DFT results

Compound	Symmetry	Case	Method	Remark	Result	lab value
CdSb2O6	P-31m	neutral Sb vacancy, 27-atom cell, from the pure elements	MACE-MPA-0 (machine-learned potential)	-	formation energy 12.4 eV	-
Ru3CoNi2Al6	Amm2, No. 38	-	r2SCAN	-	a-axis length 2.969 Å; lattice parameter b 5.871 Å; lattice parameter c 17.21 Å	-
(11-20) La2Pt3PdSn2 surface	P3m1, No. 156	6.9-Å-thick slab	PBEsol	-	surface energy γ 1.2 J/m2	-
(11-20) ScAuSi surface	P-6m2, No. 187	4.2-Å-thick slab	r2SCAN	-	mean NN distance 2.615 Å; separation of the film's two opposite outermost atomic planes 2.236 Å; minimum atomic pair distance r_min 2.537 Å	-
L21 MnCo2Sn	-	In_Mn, site fraction 1/8	BEEF-vdW	-	DOS within ~0.4 eV of E_F 0.485 states/eV per atom; spin polarisation near the Fermi level 32.03 %; net μ_spin per cell 36.46 Bohr magnetons; max. atomic spin moment m_s 3.262 Bohr magnetons	-
beta-B3Si	-	Se_Si (site 1 of 2), site fraction 1/16	r2SCAN	-	a-axis length 8.495 Å; lattice parameter b 12.56 Å; lattice parameter c 6.167 Å; ⟨d⟩ from the doped site to its 2 NNs 2.072 Å; ΔV_atom/V_atom 0.941 %	-
SnPtSSe3	Cm, No. 8	free-standing 2D crystal, 1-layer	rev-vdW-DF2	doubtful	IP 5.8 eV	-
TaVSi2As2	P4mm, No. 99	W_V, site fraction 1/4	PBEsol	-	DOS within ~0.4 eV of E_F 0.294 states/eV per atom	-
Pd4S	P-42_1c, No. 114	-	SevenNet-l3i5 (machine-learned potential)	-	volume 15 Å3/atom	-
LuS2	C2/m, No. 12	-	PBEsol	-	B_0 80 GPa	-
Hf2Zn2Ga	Cmmm	-	r2SCAN+rVV10	-	DOS within ~0.2 eV of E_F 0.410 states/eV per atom	-
Nb3Au	Pm-3n, No. 223	-	OFR2	-	volume 17 Å3/atom	volume = 17.66 Å³/atom (diffraction)
AgCu4F8	C2/m, No. 12	Vac_Cu^0 (site 2 of 2), cell size N_atoms = 26	LDA	-	net μ_spin per cell 6.346 Bohr magnetons; max. atomic spin moment m_s 0.638 Bohr magnetons	-
Zn4STe3	P1	neutral Te vacancy (site 1 of 3), 32-atom cell	OFR2	-	calculated max. energy gap near E_F 1.151 eV; calculated HOMO-LUMO gap 1.151 eV	-
WMo2Al	Fm-3m, No. 225	-	r2SCAN	-	DOS within ~0.4 eV of E_F 0.810 states/eV per atom	-
Ba2Mg5Ag5	Pmmm, No. 47	-	BEEF-vdW	-	DOS within ~0.4 eV of E_F 0.530 states/eV per atom	-
(110) CoNiCuAl surface	F-43m, No. 216	7.9-Å-thick slab	PBEsol+DMFT	-	largest local d moment surviving at long times in the paramagnet 0.884 Bohr magnetons; maximum instantaneous local moment of a d shell 1.527 Bohr magnetons; quasiparticle mass enhancement 2.313	-
GeSbSe	C2/m	-	r2SCAN+D3(BJ)	-	calculated energy band gap 0.2 eV	-
W3Mo2Ge2Si8	C2/m, No. 12	-	r2SCAN+SOC	-	DOS within ~0.4 eV of E_F 0.116 states/eV per atom	-
Y6MnSn2	P-62m, No. 189	-	r2SCAN	-	magnetization M 0.0 Bohr magnetons per atom	-
Mo2Rh2Pt5	C2/m	(100) surface, 8.2 Å film	HSE12s	-	WF 4.9 eV	-
(110) Sc3ZnAl2 surface	P4/mmm, No. 123	9.3-Å-thick slab	PET-OMat-S (machine-learned potential)	doubtful: the cells may differ in a second way, such as a distortion that only some of them made, so their differences needn't come from the stated change	surface energy γ 1.3 J/m2	-
Sn3Ge2Si7	Cm, No. 8	Al_Sn (next to 3 Si and 1 Sn), Al doping level: 11.1%	r2SCAN	-	a-axis length 13.44 Å; lattice parameter b 3.981 Å; lattice parameter c 11.62 Å; ⟨d⟩ from the doped site to its 4 NNs 2.508 Å; ΔV_atom/V_atom -1.170 %	-
Mn5FeCo4	P4/mmm, No. 123	-	PBEsol	without LO-TO splitting	highest-frequency Γ mode without LO–TO splitting 312 1/cm	-